Fe6CuSn4 (R-3m) | GGA-PBEsol | calculated bandgap 0.00 eV
Ni2SeO (P4/mmm) | GGA-PBEsol | calculated bandgap 0.00 eV
ordered InAs0.5Sb0.5 (P3m1), with the lattice vectors of In2PSb | HSE | calculated bandgap 0.00 eV; vs observed: InAs0.5Sb0.5 (alloy, zinc blende, F-43m): band gap 0.11 eV (film, 5 K, magneto-infrared transmission)
GeHgSTe (P4/mmm) | r²SCAN | calculated bandgap 0.00 eV
Ca2BiNbO6 (I4/m) | HSE06@PBE | calculated bandgap 3.36 eV
SrPbTiSnO6 (P4mm) | revTPSS | calculated bandgap 1.89 eV
HfSeS (P-3m1), -1.5% biaxial strain parallel to (0001) | PBEsol0 | calculated bandgap 1.14 eV
Cd2Zn3Se3Te2 (R3m) | GGA-PBEsol | calculated bandgap 0.00 eV
KF (Fm-3m), +3.6% biaxial strain parallel to (111) | PBE+D3(BJ) | calculated bandgap 5.95 eV; vs observed: unstrained KF (Fm-3m): band gap 10.8 eV
In3AlGa2P3As3 (P31m), -1% biaxial strain in the (0001) plane | HSEsol | calculated bandgap 0.64 eV
GaBNP (P-6m2), [11-20] axis strained uniaxially by +1.6% | HSE06@PBE | calculated bandgap 0.63 eV
GaAl2P3 (P3m1) | GGA-PBE | calculated bandgap 1.63 eV
Cu4SnSiO8 (P2/m) | r²SCAN | calculated bandgap 0.00 eV
tetragonal ZrOS (P4/nmm) | HSE | calculated bandgap 1.63 eV
ordered Mg0.25Zn0.75O (Amm2), [010] axis strained uniaxially by -3.6% | WC | calculated bandgap 1.07 eV; vs observed: Mg0.25Zn0.75O (alloy, P63mc): band gap 3.83 eV (film, optical absorption)
Pb2OF5 (C2/m), with the lattice vectors of Sn2OF5 | HSE | calculated bandgap 1.83 eV
SiWO5 (I4mm), at 8 GPa | GGA-PBE | calculated bandgap 1.69 eV
B1 AgCl, [001], [110] shear strain component = +3% | HSE06@PBE | calculated bandgap 2.31 eV; vs observed: unstrained AgCl (Fm-3m): band gap 3.25 eV
PbSiS4 (I-4) | HSE | calculated bandgap 1.66 eV
NiAl (C2/m), +1% biaxial strain parallel to (010) | GGA-PBEsol | calculated bandgap 0.00 eV; vs observed: unstrained NiAl (CsCl structure, Pm-3m): band gap 0 eV (metallic, no gap)
CsCl-type MgPd (Pm-3m), [001] axis strained uniaxially by +3% | DFT-LDA | calculated bandgap 0.00 eV
MoSSe (P-6m2), +3.6% shear strain between [1-100] and [11-20] | HSE06@PBE | calculated bandgap 1.20 eV; vs observed: MoSSe (Janus 1H monolayer, P3m1): optical gap 1.75 eV (monolayer, 77 K, photoluminescence)
NbCl2Br2 (Cm), pressurized to 6 GPa | r²SCAN | calculated bandgap 0.94 eV
ScNiBi (F-43m), with the lattice vectors of YNiBi | HSE | calculated bandgap 0.26 eV
SnC (R3m) | rev-vdW-DF2 | calculated bandgap 0.00 eV
La2CrVO6 (P4/mmm) | GGA-PBE | calculated bandgap 0.00 eV
ordered Ge0.625Si0.375 (P3m1), pressurized to 4 GPa | GW (G0W0 from PBEsol) | calculated bandgap 0.57 eV
InSn5 (F222) | DFT-LDA | calculated bandgap 0.00 eV
InGa3N3Sb (P3m1), +1% biaxial strain parallel to (0001) | DFT-LDA | calculated bandgap 0.00 eV
KBaF3 (Pm-3m) | AM05 | calculated bandgap 4.51 eV
MgZnO2 (P-4m2), at 4 GPa | HSE06@PBE | calculated bandgap 3.85 eV; vs observed: Mg0.5Zn0.5O (alloy): band gap 4.5 eV (film)
CoFe (P-6m2), (0001) in-plane biaxial strain of -1.5%, no out-of-plane cell relaxation | GGA-PBE | calculated bandgap 0.00 eV; vs observed: unstrained CoFe (phase not stated): band gap 0 eV (metallic, no gap)